Simulation summary

Pt2TiS2Se4, 2D sheet, uniaxial strain of -2% parallel to the shortest primitive vector by r2SCAN → calculated band gap 0.71 eV
ZrHfO4 (P-4m2, #115), biaxially strained by -1.5% in the (001) plane by r2SCAN → volume 10.9 Å³/atom
MoP (P63/mmc, #194), biaxially strained by +3% in the (0001) plane by LDA → volume 14.5 Å³/atom; vs observed: unstrained MoP (P-6m2): volume 14.35 Å³/atom (diffraction)
C40 NbSi2, under uniaxial strain of -1.5% in the [1-100] direction by r2SCAN → density of states within about 0.2 eV of the Fermi level 0.371 states/eV per atom
cubic perovskite AlNdO3 (Pm-3m, #221) by rigid-ion Morse (force field) → volume 11.0 Å³/atom; vs observed: AlNdO3 (R-3c): volume 10.69 Å³/atom (diffraction)
InAu2La (Fm-3m, #225), constrained to the TbAu2In lattice by PBEsol → mean distance to the nearest neighbour 2.987 Å, mean distance from the La site to its 8 nearest neighbours 2.987 Å
Al3B2As3Bi2 (R3m, #160), P = 4 GPa by PBE → volume 21.6 Å³/atom
cinnabar-type HgO by LDA → mean electron mass 1.69 m_e
rock-salt CdTe (Fm-3m) by PBEsol+SOC → volume 27.1 Å³/atom; vs observed: CdTe (F-43m): volume 34.01 Å³/atom (diffraction)
SiH (P-3m1, #164), biaxially strained by -2% in the (0001) plane by r2SCAN+D3(BJ) (remark: doubtful) → lattice constant c 5.032 Å, strain normal to the (0001) plane 1.814 %; vs observed: unstrained SiH (P-3m1): a = 3.83, c = 5.4 Å (diffraction)
TaTiSi4 (P21/m, #11), P21/m ordering, 67% unlike pairs by PBE → density of states within about 0.4 eV of the Fermi level 0.401 states/eV per atom
WZrN2 (R-3m, #166) by r2SCAN → energy of formation -0.92 eV/atom
NiCo4Si10 (C2/m, #12) by PET-OMat-S (machine-learned potential) (remark: without LO-TO splitting) → top optical phonon 382 cm-1
BiNbLi2Se6 (R-3, #148) by MACE-MPA-0 (machine-learned potential) → energy of formation -0.53 eV/atom
Ti2PbBaO6 (Pmm2, #25), constrained to the BaPbZr2O6 lattice by SCAN → calculated smallest direct gap 2.278 eV
GaBaLiF6 (P-31c, #163), under uniaxial strain of +1% in the [0001] direction by PBE → lattice constant a 5.309 Å, lattice constant c 11.29 Å, density 3.952 g/cm³, mean distance to the nearest neighbour 2.027 Å, shortest distance from Ga to its first shell of neighbours 1.933 Å, longest distance from Ga to its first shell of neighbours 1.933 Å
Ru4NbTaTi2 (P4/mmm, #123), under uniaxial strain of -1% in the [110] direction by PBE (remark: doubtful) → density of states within about 0.2 eV of the Fermi level 0.876 states/eV per atom
HfSrO3 (P4/mbm, #127) by PBE (remark: doubtful: it includes the strain energy of another functional's geometry) → energy of formation -3.39 eV/atom; vs observed: HfSrO3 (Pnma): formation enthalpy -426.26 kcal/mol (298 K)
Zn4MgO5 (I-4, #82) by rigid-ion Morse (force field) → shear modulus (Hill average) 36.27 GPa, Young's modulus (Hill average) 100.4 GPa, elastic constant C11 182.8 GPa, elastic constant C12 116.7 GPa, elastic constant C13 135.5 GPa, elastic constant C33 164.0 GPa
Cu4AgPt (Pm, #6) by PBEsol → lattice constant a 4.424 Å, lattice constant b 2.738 Å, lattice constant c 6.415 Å, density 11.96 g/cm³, mean distance to the nearest neighbour 2.544 Å, β of the conventional cell 95.38 °
Bi2Te2Se, 2D sheet by HSE06@PBE → electron affinity 4.22 eV
Al2V2Cs2O7 (Cm, #8) by PBE+U → lattice constant a 11.62 Å, lattice constant b 8.742 Å, lattice constant c 5.810 Å, β of the conventional cell 119.1 °
Zr2Cd2P3Cl3 (C2/m, #12), under uniaxial strain of +1% in the [001] direction by PBE+D3(BJ) → lattice constant a 17.70 Å, lattice constant b 3.740 Å, lattice constant c 6.830 Å, density 4.479 g/cm³, mean distance to the nearest neighbour 2.579 Å, shortest distance from P to its first shell of neighbours 2.487 Å
In5AlN4P2 (Cm), +1.2% uniaxial strain along [100] by PBE → calculated band gap 0.00 eV